Calculated properties

Zn₇CdO₈ in P3m1, biaxially strained by -2% in the (112̄0) plane
functional: SOGGA
remark: doubtful: the gap is so narrow that the bands may be crossed or inverted
calculated electronic band gap: 0.13 eV

KCsTeSe in P3m1, +2.4% strain along the [112̄0] axis, no transverse cell relaxation
functional: HSE06 hybrid DFT
calculated electronic band gap: 1.55 eV

GaS in Fm3̄m
functional: HSE06 hybrid DFT
calculated electronic band gap: 0.00 eV
expt.: GaS (P63/mmc): band gap = 2.55 eV (derivative of transmittance and reflectance spectra)

NiNb₃O₈ in Cm
functional: r2SCAN meta-GGA
calculated electronic band gap: 0.00 eV